Within PET-OMAD-S (machine-learned potential), MgPbSnSe3 (space group P3m1) is found to have a lowest optical phonon at the zone centre (negative if imaginary) of 53.10 cm⁻¹.

Within PBEsol, HfZrTiN₃ (space group I4mm) is found to have a lowest optical phonon at the zone centre (negative if imaginary) of 145.4 cm⁻¹, a resistivity from phonons at 300 K (in the basal plane) of 20.09 μΩ cm, a resistivity from phonons at 300 K (along c) of 41.04 μΩ cm, an electron-phonon coupling constant λ of 0.845 and an electrons' mean free path at 300 K of 3.820 nm.

CaYGeH (space group P6̄m2) was studied in PBEsol, where its lowest optical phonon at the zone centre (negative if imaginary) equals -53.32 cm⁻¹.

Within SevenNet-l3i5 (machine-learned potential), InAlNSb (space group R3m) is found to have a lowest optical phonon at the zone centre (negative if imaginary) of 57.33 cm⁻¹.

Ni₃Sc₂S₂ (space group R3̄m) was studied in MACE-MPA-0 (machine-learned potential), where its lowest optical phonon at the zone centre (negative if imaginary) equals -102.9 cm⁻¹.

Within PET-OMAD-S (machine-learned potential), MgHgSeTe (space group R3m) is found to have a lowest optical phonon at the zone centre (negative if imaginary) of 20.77 cm⁻¹.

alpha-Li₂O (+0.75% [001]/[110] shear strain) was studied in PBEsol, where its lowest optical phonon at the zone centre (negative if imaginary) equals 438.3 cm⁻¹.

stishovite (SiO₂) (uniaxially strained by -1% along [110]) was studied in PBEsol, where its lowest optical phonon at the zone centre (negative if imaginary) equals 214.8 cm⁻¹, its mean lattice thermal conductivity at 300 K equals 86.24 W/(m K), its lattice thermal conductivity across the c axis at 300 K equals 69.49 W/(m K), its lattice thermal conductivity along the c axis at 300 K equals 119.8 W/(m K) and its mean lattice thermal conductivity at 300 K with a single isotope of each element equals 88.20 W/(m K). In experiments on unstrained SiO2 (P42/mnm), the thermal conductivity is 80 W/(m K) (single crystal, 295 K, time-domain thermoreflectance).